Computed values

crystal	space group	case	method	result	experimental value
CdO6Sc2Zn2	R3m	-	SevenNet-0 (machine-learned potential)	enthalpy of formation -2.3 eV per atom	-
AsBiPd2Sr	I4mm	-	DFT (PBEsol)	enthalpy of formation -0.7 eV per atom	-
Fe2GaO4	Imma	+1% biaxial strain in the (100) plane	DFT (PBEsol)	maximum first-shell bond length around oxygen 2.043 angstrom; out-of-plane strain normal to (100) -1.102 %	-
TlIn3PAs3	Amm2	-	GFN1-xTB (tight binding)	bulk modulus K 52 GPa	-
ZrO2	Pca21	-	PET-OMat-S (machine-learned potential)	cell volume per atom 12 Å3/atom	volume = 11.28 Å³/atom (diffraction)
InAlPAs	Pmm2	+0.75% biaxial strain in the (001) plane	HSE06@PBE	calculated band gap 1.8 eV	-
Pb4S5Sn	I4/mmm	-	PET-OMAD-S (machine-learned potential)	enthalpy of formation -0.5 eV per atom	-
Co3Cu2Ni3	Pmm2	-	PET-OMat-S (machine-learned potential)	enthalpy of formation 0.1 eV per atom	-